Calculated properties

Task: estimate the HSE03 result for C4N5Se3 (P-1, no. 2) (+2% biaxial strain in the (001) plane, other dimensions held).
Answer: calculated band gap 0.0 eV

Task: estimate the HSE06 result for delafossite CuScO2 (R-3m, no. 166) (+4.5% biaxial strain in the (11-20) plane).
Answer: volume 14 Å³ per atom
Experimentally, unstrained CuScO2 (R-3m) has a volume of 12.75 Å³/atom (diffraction).

Q: What does r2SCAN-L give for Sn2Ti3Zr3Ge (P-62m, no. 189)?
A: The density of states within about 0.2 eV of the Fermi level is 0.559 states/eV per atom.

Task: estimate the r2SCAN result for ordered Zr2FePtSb0.5As1.5 (C2, no. 5) (-4.5% biaxial strain in the (100) plane).
Answer: longest distance from As to its first shell of neighbours 3.133 Å and strain normal to the (100) plane 4.457 %